BEEF-vdW, on RPBE's structures gives YPt$_{2}$B(11$\bar{2}$1) (P6$_{2}$22) an O adsorption energy (BEEF-vdW) of -2.81 eV. In the lab, Mo2N (I41/amd) shows a volume of 11.76 Å³/atom (diffraction). r2SCAN meta-GGA gives dimolybdenum nitride (C2/m) a volume of 12 Å3/atom. DFT (PBEsol) predicts that BaTiN₂ (P4/nmm) has a calculated density of 5.69 g/cm^3 and an energy above the lowest-energy combination of other phases of -78 meV/atom. B3LYP predicts that Lu2Ge2O7 (P41212) has a calculated band gap of 5.8 eV. r2SCAN meta-GGA gives PtAg$_{3}$(112) (I4/mmm) a vacuum work function of 4.7 eV. r2SCAN meta-GGA gives KNaSr$_{4}$Ti$_{4}$Ta$_{2}$N$_{12}$ (P4/nmm) a mean surface energy of the equilibrium morphology of 0.61 J m⁻², a Wulff area fraction of the main facet family of 68 %, a degree of flatness of the equilibrium particle shape of 3.98, an elongation of the equilibrium morphology of 1, a Wadell sphericity of the Wulff polyhedron of 0.66 and a formation energy of a 5-nanometer particle of -1.298 eV atom⁻¹. r2SCAN+rVV10 predicts that Ra$_{3}$Ge$_{2}$Si$_{2}$Se (I4cm) has an E$_{form}$ of -0.9 eV atom⁻¹. r2SCANh gives Zn$_{8}$RhGe$_{6}$TaO$_{24}$ (P$\bar{1}$) a calculated band gap with SOC of 2.57 eV, a calculated density of 7.12 g/cm^3 and an energy above the lowest-energy combination of other phases of 113 meV/atom. In the lab, MgF2 (P42/mnm) shows a bulk modulus of 101.9 GPa (adiabatic). r2SCAN meta-GGA predicts that rutile magnesium difluoride has a compression modulus of 105 GPa. DFT (PBEsol) gives Cs$_{3}$Pt$_{2}$Se$_{4}$ (C2/c) a volume of 35 Å3/atom. the study of a defect in DD-RSH-CAM (with r2SCAN+rVV10's lattice and size correction) gives H in an interstitial position in CaSn$_{2}$O$_{3}$ (Pnma) an E$_{A}$ − E$_{VBM}$ of the defect (DD-RSH-CAM) of 2.41 eV, a deepest defect level from the nearest band edge (DD-RSH-CAM) of 0.43 eV, a H$_{i}$ donor transition level below the CBM, calculated with DD-RSH-CAM of 0.43 eV and a DD-RSH-CAM formation energy of H_i⁺ at the VBM referenced to H$_{2}$ gas of -1.03 eV. r2SCAN meta-GGA predicts that GdAg$_{11}$GaAs$_{3}$Se$_{16}$ (Cm) has a volume of 26 Å3/atom. HSE06 hybrid DFT gives Lu$_{3}$Bi$_{13}$O$_{24}$ (R3) a calculated minimum direct energy gap of 3.56 eV. r2SCAN meta-GGA predicts that Zr$_{3}$TaN$_{2}$(112) (Cmcm) has a vacuum work function of 3.2 eV. HSE06 hybrid DFT gives Bi$_{13}$O$_{20}$ (R3) a calculated band gap of 2.4 eV. HSE06 hybrid DFT gives HgTiO3 (R-3) a magnetization M of 0.0 μB per atom. HSE06 hybrid DFT predicts that Tl3Ga3(TeO6)(AsO4)2 (P321) has a calculated band gap of 3.6 eV. r2SCAN+U gives Mn$_{2}$InSbO$_{6}$ (R3) a calculated band gap of 1.0 eV. r2SCAN+rVV10 gives CdIn$_{2}$SnN$_{4}$ (I$\bar{4}$) a magnetization M of 0.0 μB per atom. r2SCAN meta-GGA predicts that Ag$_{3}$PbZn$_{2}$O$_{6}$(100) (C2/m) has a surface energy of 0.6 J m⁻². HSE06 hybrid DFT predicts that Ba$_{3}$Lu$_{2}$O$_{6}$ (I4/mmm) has a calculated band gap of 3.9 eV. r2SCAN+rVV10 gives La$_{3}$AgSb$_{2}$Te$_{2}$ (I2$_{1}$2$_{1}$2$_{1}$) a magnetization M of 0.0 μB per atom. r2SCAN+rVV10 gives K4IrCuSn9 (Fmm2) a volume of 34 Å3/atom. r2SCAN meta-GGA gives NbFeSn (F-43m) a calculated density of 8.09 g/cm^3, an energy above the lowest-energy combination of other phases of 86 meV/atom, a cohesive energy per atom of 4.81 eV atom⁻¹ and a density of states at the Fermi level of 0.34 per eV per atom.